Calculated properties

| Crystal | Space group | System | expt. | Method | Remark | Result |
|---|---|---|---|---|---|---|
| YLuO3 | No. 167 | - | - | MACE-MPA-0 (machine-learned potential) | without LO-TO splitting | highest-frequency Γ mode without LO–TO splitting 634 1/cm |
| In2GaP2As | No. 44 | - | - | DFT (PBEsol) | - | average electron effective mass 0.04 m0 |
| HfZrTi2S8 | Pmm2 | - | - | DFT (PBEsol) | - | average electron effective mass 1.23 m0 |
| FeCoPtNi | No. 47 | - | Fe0.25Co0.25Ni0.25Pt0.25 (alloy, Fm-3m): saturation moment per atom 1.456 μB (50 K, isothermal magnetization curve) | BLYP | - | net magnetization 1.36 μ_B/atom |
| CdZnMn4O8 | No. 22 | (001) plane strained biaxially by -1.5% | - | LDA+U | - | net magnetization 0.00 μ_B/atom |
| Ta3VS10 | Pm | - | - | DFT (PBE) | - | mean density of states in a window of roughly ±0.4 eV centred on E_F 0.385 states/eV per atom |
| YScTi2O7 | No. 5 | +2% [100] uniaxial strain | - | DFT (PBEsol) | doubtful | average electron effective mass 3.59 m0 |
| AuIn2Sb2 | No. 2 | (001) plane strained biaxially by -1.5% | - | WC | - | mean density of states in a window of roughly ±0.2 eV centred on E_F 0.383 states/eV per atom |
| Ba2ZrPbO6 | No. 87 | - | - | SevenNet-l3i5 (machine-learned potential) | - | lowest Γ-point phonon frequency excluding acoustic modes (imaginary reported as negative) 12.03 1/cm |
| InAlAsSb | R3m | +6.75% shear strain between [0001] and [11-20] | - | DFT (PBEsol) | - | calculated energy band gap 0.00 eV |
| ordered Ge0.5Si0.5O2 | No. 3 | -0.5% [001] uniaxial strain | - | DFT (PBEsol) | - | V/N 13.1 Å³ per atom |
| tetragonal Ruddlesden-Popper Sr3Hf2O7 | No. 139 | +1.2% [110] uniaxial strain | - | DFT (PBE) | - | hole effective mass (harmonic mean over directions) 1.415 m0; strain energy per atom 1.170 meV/atom; σ (uniaxial, tension positive) 2.230 GPa |
| MoReS4 | - | atomically thin sheet, biaxial in-plane strain ε = +4% | - | optB88-vdW | - | mean density of states in a window of roughly ±0.2 eV centred on E_F 0.428 states/eV per atom; strain energy per atom 23.11 meV/atom; mean in-plane 2D stress (positive = tensile) 3.427 N/m |
| MgHgZnTe3 | No. 44 | +2% [010] uniaxial strain | - | DFT (PBEsol) | - | calculated direct gap E_g,dir 0.695 eV |
| SnGeSi4N8 | No. 6 | (001) plane strained biaxially by -3% | - | PET-OMat-S (machine-learned potential) | - | V/N 11.4 Å³ per atom |
| MgSnGe2N4 | No. 8 | external pressure of 5 GPa | - | r2SCAN meta-GGA | - | lattice parameter along the a axis 8.801 Å; lattice constant b 5.531 Å; lattice parameter c 5.065 Å; ρ 5.547 g/cm^3; nearest-neighbor distance averaged over all atoms 1.891 Å; shortest Mg–X distance (X in the first shell) 2.042 Å |
| Ba2ZrTiO6 | No. 123 | - | - | DFT (PBEsol) | doubtful | average electron effective mass 0.67 m0 |
| FeS | No. 67 | lattice fixed to that of FeSe | - | rev-vdW-DF2 | - | net magnetization 0.00 μ_B/atom |
| Ti2MoCu3 | No. 156 | - | - | EAM (force field) | doubtful: it relaxed to a cell whose proportions differ from the given one's by over 8% | lowest Γ-point phonon frequency excluding acoustic modes (imaginary reported as negative) 49.48 1/cm |
| Ba3TaRu2O9 | P4/mmm | - | - | SevenNet-l3i5 (machine-learned potential) | not the ground state | compression modulus 147 GPa |
| PbGaSnH | No. 156 | - | - | r2SCAN meta-GGA | without LO-TO splitting | highest-frequency Γ mode without LO–TO splitting 1350 1/cm |
| ordered CdS0.875Se0.125 | No. 156 | +3% [1-100] uniaxial strain | - | Stillinger-Weber (force field) | - | V/N 25.6 Å³ per atom |
| Li2Sr6SbAsO12 | R-3 | +0.8% biaxial strain in the (11-20) plane | - | r2SCAN meta-GGA | - | lattice parameter c 11.15 Å; ρ 5.112 g/cm^3; nearest-neighbor distance averaged over all atoms 2.097 Å; shortest As–X distance (X in the first shell) 1.872 Å; largest As–ligand distance in the first coordination shell 1.875 Å; out-of-plane strain normal to (11-20) -0.498 % |
| ordered AlSe0.625S0.375 | No. 8 | - | - | PBE+D3(BJ) | - | formation energy from the elements -0.75 eV per atom |